Calculated properties

Crystal & Space group & System & Functional & Remark & Atomic volume [Å³ per atom] & experimental value \\
\hline
titanium(IV) oxide (TiO2) & P6222 & - & GGA-PBE & - & 20.1 & TiO2 (P42/mnm): volume = 10.39 Å³/atom (300 K, diffraction) \\
Sr2TiSnO6 & P4/mmm & - & AM05 & - & 12.8 & - \\
ScAlN2 & P4/mmm & -0.8% biaxial strain in the (100) plane & r2SCAN+D3(BJ) & - & 9.8 & - \\
HfTi3N4 & R-3m & - & PET-MAD-S 1.6 (machine-learned potential) & - & 10.1 & - \\
MgAl2ZrO6 & Pmma & Pmma order with 33% unlike pairs & MACE-MPA-0 (machine-learned potential) & - & 9.8 & - \\
sodium lanthanum titanate (NaLaTi2O6) & P4/mmm & - & GGA-PBEsol & - & 11.6 & - \\
NbRuCoAl & P4mm & -1.6% biaxial strain in the (001) plane & SevenNet-0 (machine-learned potential) & doubtful: it relaxed to a cell whose proportions differ from the given one's by over 8% & 13.8 & - \\
TiVO4 & Cmmm & - & GGA-PBEsol & - & 10.1 & - \\
Li5CrFe4O10 & R-3m & - & PBE+U & - & 9.4 & - \\
Ga3ScO6 & R32 & - & r2SCAN+D3(BJ) & - & 10.1 & - \\
GaIn3O6 & Pm & +3% uniaxial strain along [100] & PET-OMat-S (machine-learned potential) & - & 13.1 & - \\
B3Sb2As & Imm2 & - & GGA-PBEsol & - & 16.4 & - \\
Ta2W2Se7Te & P3m1 & - & PBE+D3(BJ) & - & 21.1 & - \\
hcp gold & P63/mmc & - & r2SCAN+rVV10 & - & 17.4 & volume = 17.77 Å³/atom (diffraction) \\
rock-salt NbC & Fm-3m & - & SCAN & - & 11.2 & volume = 11.16 Å³/atom (diffraction) \\
SrO & P63/mmc & started as P63/mmc & PBE+D3 & - & 20.5 & SrO (Fm-3m): volume = 14.99 Å³/atom (diffraction) \\
Ag4AlGa3O8 & P-3m1 & - & GGA-PBE & - & 12.2 & - \\
CsRbBr8 & Pc & - & GGA-PBE & - & 41.3 & - \\
indium orthoniobate (InNbO4) & Cmmm & - & LDA & - & 12.0 & InNbO4 (P2/c): volume = 11.96 Å³/atom (diffraction) \\
H2CdO2 & Cm & -2% uniaxial strain along [100] & PET-OMAD-S (machine-learned potential) & - & 9.7 & unstrained H2CdO2 (Cm): volume = 9.85 Å³/atom (diffraction) \\
B1-molybdenum mononitride & Fm-3m & - & GGA-PBE & - & 10.2 & MoN (P63mc): volume = 10.01 Å³/atom (diffraction) \\
Eu2Mn12Co5 & R-3m & - & PBE+U & - & 13.7 & - \\
InS & R3m & - & PBE+D3(BJ) & - & 26.3 & InS (Pnnm): volume = 23.29 Å³/atom (diffraction) \\
HfNb3S8 & Cmmm & - & MACE-MPA-0 (machine-learned potential) & - & 21.0 & - \\
HfZr5N6 & C2/m & +0.5% uniaxial strain along [010] & CHGNet 0.3.0 (machine-learned potential) & - & 12.2 & - \\
LiCdPdSn & F-43m & - & LDA & - & 16.5 & - \\
aluminium antimonide (AlSb) & Pa-3 & - & MACE-MPA-0 (machine-learned potential) & - & 27.8 & AlSb (F-43m): volume = 28.86 Å³/atom (diffraction) \\
HfNi2Si2 & I4/mmm & - & RPBE & - & 13.9 & - \\
Zr12MnCoTe4 & P-62m & - & LDA & - & 20.1 & - \\
boron nitride (BN) & Fmm2 & - & rVV10 & - & 9.2 & BN (F-43m): volume = 5.91 Å³/atom (diffraction) \\
Y6Co2In & Immm & - & GGA-PBE & - & 25.4 & - \\
HfSi2N4 & Cc & - & MACE-MPA-0 (machine-learned potential) & - & 10.9 & - \\